Calculated properties

tetragonal In5AlP6 in P-4m2 was studied in GFN1-xTB (tight binding), where its V/N equals 26 A^3/atom. Within DFT-r2SCAN, monoclinic Sn2Ge3SSe4 in Cm is found to have a V/N of 25 A^3/atom. rhombohedral MnCoSn2O6 in R3 was studied in rigid-ion Morse (force field), where its V/N equals 12 A^3/atom. Within PET-OMAD-S (machine-learned potential), hexagonal CdO in P6_3/mmc is found to have a V/N of 13 A^3/atom. In the lab, CdO (Fm-3m) shows a volume of 12.94 Å³/atom (diffraction). Within SevenNet-0 (machine-learned potential), tetragonal La2AlNiO6 in P4/mmm ((001) biaxial strain, ε = +0.5%) is found to have a V/N of 11 A^3/atom. Within MACE-MPA-0 (machine-learned potential), orthorhombic Ni2GeSi in Pmc2_1 ((010) biaxial strain, ε = +3%) is found to have a V/N of 13 A^3/atom. orthorhombic PTaO4 in Cmmm was studied in MACE-MPA-0 (machine-learned potential), where its V/N equals 10 A^3/atom. orthorhombic HfSnO4 in Cmmm ((001) biaxial strain, ε = +0.8%) was studied in DFT-PBEsol, where its V/N equals 12 A^3/atom.